Calculated properties

compound & symmetry & system & functional & remark & result & experiment \\
\hline
hafnium tantalum nitride Hf2TaN & No. 65 & in the unit cell of Hf2ZrN & PBEsol & doubtful & average Fermi velocity 3.579 10⁵ m/s & - \\
intermetallic Sc3Co2Ga & No. 123 & - & HSE03 & doubtful; without LO-TO splitting & ω_max(Γ) 264 cm⁻¹ & - \\
M'-type yttrium tantalate & - & (100) plane strained biaxially by +2%, remaining dimensions unchanged & r2SCAN & - & calculated minimum vertical band gap 4.902 eV & unstrained YTaO4 (C2/c): band gap = 5.0 eV (transmittance) \\
intermetallic TiMo5 & No. 65 & - & PBEsol & - & volume 15 Å³/atom & - \\
In2Al2NP3 & No. 5 & - & PET-OMAD-S (machine-learned potential) & - & volume 20 Å³/atom & - \\
Ga4AlP2Bi3 & No. 160 & - & LDA & - & enthalpy of formation -0.1 eV per atom & - \\
VTi3Si2Ge2 & Pm & - & PBEsol & without LO-TO splitting & ω_max(Γ) 408 cm⁻¹ & - \\
VMo2 & I4/mmm & - & r2SCAN & - & density of states N(E) averaged over approximately EF ± 0.2 eV 0.492 states/eV per atom; average Fermi velocity 6.933 10⁵ m/s & - \\